Formula, Symmetry, Case, Theory, Result, lab value
CuGeLu3S7(10-10), P6_3, -, r2SCAN, E_vac − E_VBM 5.9 eV, -
NaGdI4, P2/m, -, a calculation of Ce³⁺'s light (PBEsol ΔSCF and a learned potential's force constants), width of each of the two Ce³⁺ emission bands at 300 K 206 meV, -
AcGaNi(001), P4/nmm, no spin, r2SCAN, work function φ 2.1 eV, -
Heusler Ag2InLa, -, -, PBEsol, ρ 8.68 g/cm³; energy relative to the most stable decomposition products 6 meV/atom; total DOS at the Fermi energy 0.37 per eV per atom, -
Mn3(PO4)2, P21/c, (100) surface, r2SCAN, E_vac − E_VBM 6.1 eV, -
KCu3S2, C2/m, -, r2SCAN, theoretical band gap Eg 0.8 eV, "band gap = 1.46 eV (powder, UV-vis absorption)"
RuSiSr, P4/nmm, -, r2SCAN, ρ 4.70 g/cm³; atomisation energy per atom 4.90 eV/atom; total DOS at the Fermi energy 0.281 per eV per atom, -
AlCuF6K2, Fm-3m, -, HSE06, theoretical smallest direct gap 3.79 eV, -